First-principles data

Within DFT (PBEsol), vacancy-ordered double perovskite Rb2PdCl6 (space group Fm-3m) is found to have a lattice constant a of 9.837 Å, a density of 3.419 g/cm^3, a mean NN distance of 2.572 Å and an average distance from Rb to its 12 nearest neighbors of 3.481 Å. Experimentally, it has a = 9.87 Å (cubic).
S substituting for P in zinc-blende AlP (space group F-43m) (1 in 16) was studied in DFT (PBEsol), where its substitutional energy equals 0.12 eV.
the titanium monoselenide(001) surface (space group Pnma, orthorhombic) (9.3 Å film) was studied in DFT (PBEsol), where its density of states within about 0.2 eV of the Fermi energy equals 1.393 states/eV per atom.
Ti2WGe6 (space group C222, orthorhombic) was studied in DFT (PBEsol), where its heat of formation equals -0.38 eV per atom.
AlIn3P4 (space group P-43m) was studied in r²SCAN+rVV10 (remark: doubtful: it includes the strain energy of another functional's geometry), where its alloy formation enthalpy from the F-43m parent compounds InP and AlP equals 8.643 meV per atom.
the rubidium hexafluorostannate(11-20) surface (space group P-3m1, trigonal) (9.3 Å film) was studied in r2SCAN meta-GGA, where its calculated energy band gap equals 5.74 eV.
Within LAK, LaYAl2O6 (space group R32, rhombohedral) is found to have a calculated widest band gap in the vicinity of the Fermi level of 5.301 eV and a calculated E_gap (HOMO-LUMO) of 5.301 eV.
Within r2SCAN meta-GGA, CrB4 (space group Pnnm) is found to have a lattice constant a of 4.711 Å, a b lattice parameter of 5.452 Å and a c-axis lattice parameter of 2.848 Å. Experiment gives it a = 4.747, b = 5.48, c = 2.868 Å (single crystal, single-crystal X-ray diffraction, on the paper's own axes).
the Al3P2As(010) surface (space group Imm2, orthorhombic) (17.6 Å film) was studied in PBE+D3, where its VBM depth below vacuum equals 5.49 eV.
the anti-CdCl2-type cesium oxide(11-20) surface (6.2 Å film) was studied in optB88-vdW, where its VBM depth below vacuum equals 2.64 eV.
Within DFT (PBE), the VNbO4(100) surface (space group I-4m2, tetragonal) (5.8 Å film) is found to have a net magnetic moment μ of 0.25 μ_B/atom.
The (11-20) surface of B2NP (space group R3m) (8.7 Å film) was studied in r2SCAN meta-GGA, where its electron affinity (EA) equals 4.46 eV.